Simulation summary

We ran HSE06 on BaAgGa3 (space group I4mm) (biaxial ε∥ = +2.4%, (001) plane) and found that its V/N is 23.9 Å3/atom.
We ran HISS+SOC on Ag2Ni3Sn2 (space group R-3m) and found that its V/N is 15.6 Å3/atom.
When Ni2AuSn2 (space group P3m1) is calculated with HSE12, the V/N is 16.7 Å3/atom.
When A15 Ta3Au (space group Pm-3n) (-0.5% [001] uniaxial strain) is calculated with EAM (force field), the V/N is 18.9 Å3/atom. When unstrained Ta3Au (Pm-3n) is measured, the volume is 17.78 Å³/atom (diffraction).
When WPtS2Se2 (space group C2/m) is calculated with vdW-DF3-opt2, the V/N is 20.3 Å3/atom.
We ran rigid-ion Morse (force field) on MgZn2O3 (space group I4/mmm) (-0.8% biaxial strain in the (001) plane) and found that its V/N is 9.1 Å3/atom.
We ran MS2 on ScV2Al4 (space group I4/mmm) and found that its V/N is 15.9 Å3/atom.
We ran PBEsol on TaVGa2 (space group Amm2) and found that its V/N is 15.1 Å3/atom.
We ran MACE-MPA-0 (machine-learned potential) on Rb4GaI5 (space group I4) and found that its V/N is 49.7 Å3/atom.
When Au2InGaO4 (space group P-6m2) is calculated with PBEsol, the V/N is 13.2 Å3/atom.
When CsLiZnSe2 (space group I-4m2) is calculated with PBEsol+U, the V/N is 24.8 Å3/atom.
We ran PBEsol on Li2SiO3 (space group Cc) and found that its V/N is 9.8 Å3/atom. In the lab, Li2SiO3 (Cmc21) shows a volume of 9.84 Å³/atom (diffraction).